Crystal  Symmetry  System  Method  Remark  Result  experiment
BaPN2I  C2221  -  r2SCAN+rVV10  -  E_f -1.15 eV atom⁻¹  -
tetragonal PbBiF5  P4/nmm, #129  -  r2SCAN+rVV10  -  average volume per atom 14.4 Å^3/atom  -
monoclinic sodium metaplumbate  C2/c, #15  -  HSE  -  calculated electronic band gap 1.81 eV  -
V2CAs MAX phase  -  -  r²SCAN  -  magnetic moment 0.00 Bohr magnetons per atom  -
tetragonal Bi2CdO2Se2  P42/nmc, #137  -  r2SCAN+rVV10  -  bulk modulus K 79 GPa  -
cubic Tl3SbS4  I-43m, #217  -  HSE  -  calculated electronic band gap 2.13 eV  -
monoclinic MnFeP4  P2/m, #10  -  GGA-PBE  -  average volume per atom 13.0 Å^3/atom  -
tetragonal MnNiAs  P4/nmm, #129  -  r2SCAN+rVV10  -  density 7.59 g/cm3; ΔE vs. competing phases -46 meV atom⁻¹; cohesive energy per atom 4.23 eV atom⁻¹; density of states at the Fermi level 0.50 per eV per atom  -
EuRh2Si2  I4/mmm  -  r²SCAN  -  magnetic moment 0.00 Bohr magnetons per atom  saturation moment per atom = 1.4 μB (tetragonal, single crystal, in a saturating field, SQUID magnetisation)
monoclinic NaNi2TeO6  C2, #5  -  r²SCAN  -  density 4.69 g/cm3; ΔE vs. competing phases 13 meV atom⁻¹; cohesive energy per atom 4.25 eV atom⁻¹  -
triclinic Li11Fe2N7  P1, #1  -  r²SCAN  -  density 2.53 g/cm3; ΔE vs. competing phases 6 meV atom⁻¹; cohesive energy per atom 3.52 eV atom⁻¹  -
orthorhombic strontium lutetium oxide  Cmcm, #63  -  HSE  -  E_f -3.40 eV atom⁻¹  -
BiHfTaO6  Pna21  -  r²SCAN  -  average volume per atom 13.2 Å^3/atom  -
wurtz-kesterite Li2ZnGeSe4  -  -  r²SCAN  -  Bader charge on Se -0.92 e  -
WFe4CoAl4  P4/mmm  -  r²SCAN  -  magnetic moment 0.00 Bohr magnetons per atom  -
B4O3N2  Imm2  -  HSE  -  calculated smallest valence-to-conduction band separation at the same k-point 7.05 eV  -
trigonal VRuP2  P-3m1, #164  no spin  r²SCAN  -  density 6.49 g/cm3; cohesive energy per atom 5.06 eV atom⁻¹; density of states at the Fermi level 0.84 per eV per atom  -
NiAs-type scandium monotelluride  -  -  GGA-PBE  -  magnetic moment 0.00 Bohr magnetons per atom  -
TmAu2  Imma  -  GGA-PBE  -  average volume per atom 21.7 Å^3/atom  TmAu2 (I4/mmm): volume = 19.69 Å³/atom (diffraction)
orthorhombic potassium trithiostannate  Pnma, #62  -  r²SCAN  -  average volume per atom 28.8 Å^3/atom  -
orthorhombic Cs2WSe4  Pnma, #62  -  r2SCAN+rVV10  -  E_f -1.04 eV atom⁻¹  -
CaLa2Ag2  P4/mbm  -  r²SCAN  -  average volume per atom 30.3 Å^3/atom  -
cubic ScCuC  F-43m, #216  -  r²SCAN  -  magnetic moment 0.00 Bohr magnetons per atom  -
monoclinic Ba4CdZnP4  P21, #4  -  DD-RSH-CAM with spin-orbit coupling  -  calculated electronic band gap 1.41 eV  -
chalcopyrite LiGaTe2  I-42d  -  HSEsol  -  magnetic moment 0.00 Bohr magnetons per atom  -
tetragonal NdMnPdGe2  I-4m2, #119  -  r²SCAN  4f moments left out  magnetic moment 0.00 Bohr magnetons per atom  -
monoclinic lead(II) pyrophosphate  C2/m, #12  -  GGA-PBE  -  density 5.66 g/cm3; ΔE vs. competing phases 45 meV atom⁻¹; cohesive energy per atom 5.07 eV atom⁻¹  Pb2P2O7 (P-1): density = 6.52 g/cm³
Fe4V3O13  R3m  -  r2SCAN+U  -  average volume per atom 14.3 Å^3/atom  -
CsKCd2F6  Pmc21  -  r2SCAN+rVV10  -  average volume per atom 16.9 Å^3/atom  -
orthorhombic ScVIr5B3  Cmmm, #65  -  GGA-PBE  -  density 14.03 g/cm3; ΔE vs. competing phases 91 meV atom⁻¹; cohesive energy per atom 7.02 eV atom⁻¹; density of states at the Fermi level 0.56 per eV per atom  -
orthorhombic chromium difluoride  Pbam, #55  -  r2SCAN+U  -  density 3.67 g/cm3; ΔE vs. competing phases 45 meV atom⁻¹  CrF2 (P21/c): density = 3.79 g/cm³ (298 K)
trigonal BaMg2FeH8  P-3m1, #164  -  r²SCAN  -  E_f -0.44 eV atom⁻¹  -